First-principles data

1. W2MoSi6 (C222): HSE06 hybrid DFT calculated smallest direct gap 0.985 eV
2. SnGeO4 (F-43m): GW (G0W0 from PBE) calculated smallest direct gap 4.216 eV
3. LaYO3 (P3m1), -2.25% uniaxial strain along [1-100]: DFT (PBE) calculated smallest direct gap 4.427 eV
4. InVO4 (Cmmm): PBEsol0 calculated smallest direct gap 2.725 eV
5. alpha-quartz SiO2 (P3221): PBE0 calculated smallest direct gap 8.707 eV [experiment: SiO2 (P42/mnm): optical gap = 8.75 eV (single crystal, 290 K, optical absorption threshold)]
6. SrZrO3 (P4mm): DFT (PBE) calculated smallest direct gap 3.717 eV
7. CaCl2 (Fm-3m), +1.12% shear, axes [110] and [001]: RPBE calculated smallest direct gap 5.045 eV [experiment: unstrained CaCl2 (Pnnm): band gap = 10.5 eV (single crystal, XPS and quantum yield)]
8. SnSiO4 (Pmn21), -0.75% (100) biaxial strain: HSE06@PBE calculated smallest direct gap 4.020 eV
9. SnCl4 (P2/c), +1.6% (001) biaxial strain: HSE06@PBE calculated smallest direct gap 3.777 eV
10. CdSiAs2 (I-42d), in the ZnSiAs2 lattice: GLLB-SC calculated smallest direct gap 2.121 eV [experiment: unstrained CdSiAs2 (I-42d): band gap = 1.6 eV]
11. Ge2SbAsTe5 (P3m1), +1.5% (0001) biaxial strain: HSE06@PBE (remark: doubtful: the step to a band edge, which was taken from another method's bands, may not hold here) calculated smallest direct gap 0.476 eV
12. Y6MoO12 (R-3): DFT (PBEsol) calculated smallest direct gap 2.390 eV
13. CuAu-I GaAlAs2: HSE06@PBE calculated smallest direct gap 1.975 eV
14. InGaAlP3 (Cm), under 1 GPa: GW (G0W0 from PBE) calculated smallest direct gap 2.327 eV
15. TlCl (Fm-3m), under uniaxial strain of +0.75% in the [001] direction: GW (G0W0 from PBE) calculated smallest direct gap 3.965 eV [experiment: unstrained TlCl (CsCl structure, Pm-3m): smallest direct gap = 3.41 eV (4.2 K, X6+ to X6-)]
16. Cs2PtCl6 (Fm-3m), under uniaxial strain of +1.5% in the [001] direction: HSEsol calculated smallest direct gap 3.413 eV [experiment: unstrained Cs2PtCl6 (Fm-3m): optical gap = 2.16 eV (powder)]
17. WCr3O12 (Pm): PBE0 calculated smallest direct gap 3.129 eV
18. GeSi2O6 (C222), under uniaxial strain of -2.25% in the [001] direction: r²SCAN+rVV10 calculated smallest direct gap 5.343 eV
19. LiBiO3 (R-3c): HSE06 hybrid DFT calculated smallest direct gap 1.732 eV [experiment: LiBiO3 (Pccn): optical gap = 1.7 eV (diffuse reflectance)]
20. InGaN2 (Cm), under uniaxial strain of -1.5% in the [100] direction: HSE06@PBE calculated smallest direct gap 1.274 eV [experiment: In0.5Ga0.5N (alloy, wurtzite, P63mc): band gap = 1.75 eV (film, 295 K, optical absorption)]
21. Li2AgSbBr6 (Fm-3m): HSE06@PBE calculated smallest direct gap 2.713 eV
22. YGe2SbS5, sheet: HSE06@PBE calculated smallest direct gap 1.220 eV
23. Sc4GaN5 (I4/m): DFT (PBEsol) calculated smallest direct gap 1.327 eV
24. half-Heusler LiMgAs, uniaxially strained by +1.5% along [001], zero transverse strain: MS2 calculated smallest direct gap 2.257 eV